At the HSE12 level, a (001)-cut slab of WZnO4 (thickness ≈ 8 Å, indexed as {101} in the underlying tetragonal cell, Se substituted for the outermost O) shows a theoretical direct gap Eg,dir of 1.333 eV.
According to HISS, a tetragonal Zn2CdO3(100) slab (I-4m2, no. 119) (8.3 Å thick) has a theoretical direct gap Eg,dir of 2.795 eV.
At the GGA-PBEsol level, orthorhombic ZnHgTe2 (Pna21, no. 33) shows a theoretical direct gap Eg,dir of 0.194 eV.
At the HISS+SOC level, a monoclinic Bi2Ba4S(110) slab (C2/m, no. 12) (8.9 Å thick) shows a theoretical direct gap Eg,dir of 0.888 eV.
According to HSE12, a (10-11)-cut slab of HfRb2Cl6 (approx. thickness: 12 Å, orientation: {111} (parent cubic basis), substitution: Tl for outermost Rb) has a theoretical direct gap Eg,dir of 5.778 eV.
At the HSE12s level, the (11-20) surface of MgCuP (P63mc) (3.9 Å film) shows a theoretical direct gap Eg,dir of 0.867 eV.
According to LDA, a monoclinic Ba3NF3(010) slab (P21/m, no. 11) (8.0 Å thick) has a theoretical direct gap Eg,dir of 1.157 eV.
According to HSE, a rhombohedral GaHgSbTe(11-20) slab (R3m, no. 160) (6.6 Å thick) has a theoretical direct gap Eg,dir of 1.256 eV.
According to TASK, an orthorhombic TlRb2Br3(001) slab (Immm, no. 71) (21.5 Å thick) (remark: doubtful) has a theoretical direct gap Eg,dir of 5.555 eV.
According to optB86b-vdW, triclinic SnFrTe3 (P-1, no. 2) has a theoretical direct gap Eg,dir of 1.010 eV.
According to HSE, the (100) surface of Hg4ZnSe2Te3 (Imm2) (8.9 Å film) has a theoretical direct gap Eg,dir of 1.206 eV.
According to GGA-PBEsol, a tetragonal Zn4CdTe5(100) slab (I-4, no. 82) (9.7 Å thick) has a theoretical direct gap Eg,dir of 1.400 eV.
At the HSE06+D3 level, a 2D form of monoclinic MoWS3Se (P2/m, no. 10) (2-layer-thick film) shows a theoretical direct gap Eg,dir of 2.072 eV and a directionally averaged hole effective mass (harmonic mean) of 1.380 m₀.
According to SOGGA, a tetragonal Zn4STe3(100) slab (I-42m, no. 121) (14.7 Å thick) (remark: doubtful: the result may owe much to the strain of another method's geometry) has a theoretical direct gap Eg,dir of 1.040 eV.
At the GGA-PBEsol level, the (100) surface of Na2TlNbO4 (I-42m) (14.7 Å film) shows a theoretical direct gap Eg,dir of 2.676 eV.
According to GGA-PBEsol, the (100) surface of GaAl4P2As3 (I-4m2) (4.0 Å film) has a theoretical direct gap Eg,dir of 1.870 eV.
At the HSE level, Tl2PtCl5Br (I4mm) shows a theoretical direct gap Eg,dir of 2.854 eV.
Measurements on bulk GaCd2AgSe4 (Pmn21) find a band gap of 1.7 eV (293 K, optical absorption edge). According to HSE, a tetragonal GaCd2AgSe4(100) slab (I-42m, no. 121) (15.0 Å thick) has a theoretical direct gap Eg,dir of 1.707 eV.
At the HSE level, a triclinic GaCsCl3(010) slab (P-1, no. 2) (13.3 Å thick) shows a theoretical direct gap Eg,dir of 5.047 eV.
According to r²SCAN+D3(BJ), a sheet of Hf3Ti2S10 (C2/m) (2 layers) has a theoretical direct gap Eg,dir of 0.764 eV.
According to GW (G0W0@r²SCAN), a trigonal RhNaS2(11-20) slab (P-3m1, no. 164) (9.0 Å thick) has a theoretical direct gap Eg,dir of 1.318 eV.
According to HSE, a monoclinic Hg2CdS3(010) slab (Cc, no. 9) (12.4 Å thick) has a theoretical direct gap Eg,dir of 1.529 eV.
According to HSE, a monoclinic CdFrI3(001) slab (C2/m, no. 12) (12.2 Å thick) has a theoretical direct gap Eg,dir of 4.123 eV.
At the HSE level, cubic CoRb3H6 (Fm-3m, no. 225) shows a theoretical direct gap Eg,dir of 4.441 eV.